DFT results

## Ta2W2MoN5 (C2, No. 5), at 6 GPa
DFT (PBE) results
density of states N(E) averaged over approximately EF ± 0.2 eV: 0.398 states/eV per atom

## CdCu3O4 (P3m1, No. 156)
DFT (PBE) results
density of states N(E) averaged over approximately EF ± 0.2 eV: 0.985 states/eV per atom
spin polarisation near the Fermi level: -20.21 %
highest spin moment of any atom: 0.356 μ_B

## YSn3 (Fm-3m, No. 225)
DFT (r2SCAN) results
density of states N(E) averaged over approximately EF ± 0.2 eV: 0.674 states/eV per atom
mean magnitude of the group velocity on the Fermi surface: 6.520 10⁵ m/s

## Ca3TiCAs2 (P-6m2, No. 187)
DFT (r2SCAN) results
density of states N(E) averaged over approximately EF ± 0.2 eV: 0.965 states/eV per atom

## PtGeAs (F-43m)
LDA (VWN) results
density of states N(E) averaged over approximately EF ± 0.2 eV: 0.450 states/eV per atom
mean magnitude of the group velocity on the Fermi surface: 7.841 10⁵ m/s

## HfMoN2 (P4/nmm, No. 129)
DFT (PBE) results
density of states N(E) averaged over approximately EF ± 0.2 eV: 0.631 states/eV per atom

## InNaO (P4/mmm, No. 123)
MS2 results
density of states N(E) averaged over approximately EF ± 0.2 eV: 0.222 states/eV per atom

## Ti2SiGe (Pmmm)
WC results
density of states N(E) averaged over approximately EF ± 0.2 eV: 0.578 states/eV per atom

## TiPdSi2 (Pmn21, No. 31), +0.5% uniaxial strain along [001]
DFT (PBEsol) results
density of states N(E) averaged over approximately EF ± 0.2 eV: 0.419 states/eV per atom
E(ε) − E(0): 0.198 meV atom⁻¹
axial stress under uniaxial loading (tensile positive): 1.039 GPa

## NiSi (Pmmn), +1.2% uniaxial strain along [010]
DFT-LDA results
density of states N(E) averaged over approximately EF ± 0.2 eV: 0.271 states/eV per atom
mean magnitude of the group velocity on the Fermi surface: 5.805 10⁵ m/s

## TiTaC2 (R3m, No. 160)
revPBE results
density of states N(E) averaged over approximately EF ± 0.2 eV: 0.356 states/eV per atom
mean magnitude of the group velocity on the Fermi surface: 4.847 10⁵ m/s

## Ba3Ca3AlBiO2 (P-4m2, No. 115)
DFT (r2SCAN) results
remark: doubtful
density of states N(E) averaged over approximately EF ± 0.2 eV: 0.145 states/eV per atom

## NbCo2Ti (P4/mmm, No. 123)
RPBE results
density of states N(E) averaged over approximately EF ± 0.2 eV: 0.731 states/eV per atom
mean magnitude of the group velocity on the Fermi surface: 3.124 10⁵ m/s

## PtPdAuCd (P2/m, No. 10), +3% biaxial strain in the (001) plane
SCAN results
density of states N(E) averaged over approximately EF ± 0.2 eV: 0.500 states/eV per atom
mean magnitude of the group velocity on the Fermi surface: 5.867 10⁵ m/s

## SnCdSe2 (P4/mmm), -2.4% uniaxial strain along [001]
MS2 results
density of states N(E) averaged over approximately EF ± 0.2 eV: 0.181 states/eV per atom
E(ε) − E(0): 5.989 meV atom⁻¹
axial stress under uniaxial loading (tensile positive): -3.375 GPa

## Ru2PtNi (P4mm), -2.4% biaxial strain in the (001) plane
DFT (PBEsol) results
density of states N(E) averaged over approximately EF ± 0.2 eV: 1.152 states/eV per atom
mean magnitude of the group velocity on the Fermi surface: 3.911 10⁵ m/s
E(ε) − E(0): 24.51 meV atom⁻¹
⟨σ∥⟩ (tension positive): -12.88 GPa

## CoCu (P-6m2, No. 187)
AM05 results
density of states N(E) averaged over approximately EF ± 0.2 eV: 1.091 states/eV per atom
mean magnitude of the group velocity on the Fermi surface: 2.977 10⁵ m/s
spin polarisation near the Fermi level: -67.15 %
highest spin moment of any atom: 1.565 μ_B

## BAlNSb (R3m, No. 160), at 4 GPa
rSCAN results
density of states N(E) averaged over approximately EF ± 0.2 eV: 0.180 states/eV per atom

## Ga3Ge2 (P4/mbm, No. 127), on the lattice of Hf3Ge2
DFT (r2SCAN) results
remark: doubtful
density of states N(E) averaged over approximately EF ± 0.2 eV: 0.462 states/eV per atom

## Pb5SiC2 (P3m1), +1.5% biaxial strain in the (0001) plane
DFT (r2SCAN) results
density of states N(E) averaged over approximately EF ± 0.2 eV: 0.461 states/eV per atom
E(ε) − E(0): 3.669 meV atom⁻¹
⟨σ∥⟩ (tension positive): 1.858 GPa

## monoclinic NaNiO2, -2.4% biaxial strain in the (001) plane
DFT (PBEsol) results
density of states N(E) averaged over approximately EF ± 0.2 eV: 0.256 states/eV per atom
mean magnitude of the group velocity on the Fermi surface: 1.418 10⁵ m/s
spin polarisation near the Fermi level: 90.96 %
highest spin moment of any atom: 0.700 μ_B
E(ε) − E(0): 10.99 meV atom⁻¹
⟨σ∥⟩ (tension positive): -7.586 GPa
measured: unstrained NaNiO2 (monoclinic Jahn-Teller distorted layered structure, C2/m): ordered moment 1 μB (powder, for Ni, neutron diffraction)

## A15 Ta3Ge (Pm-3n)
DFT (PBEsol) results
density of states N(E) averaged over approximately EF ± 0.2 eV: 1.083 states/eV per atom

## NiSi2 (Fm-3m, No. 225)
DFT (r2SCAN) results
density of states N(E) averaged over approximately EF ± 0.2 eV: 0.271 states/eV per atom
mean magnitude of the group velocity on the Fermi surface: 6.652 10⁵ m/s

## Ta2TiVC4 (P2/m, No. 10), +2% biaxial strain in the (001) plane
DFT (PBEsol) results
density of states N(E) averaged over approximately EF ± 0.2 eV: 0.413 states/eV per atom
E(ε) − E(0): 15.34 meV atom⁻¹
⟨σ∥⟩ (tension positive): 11.98 GPa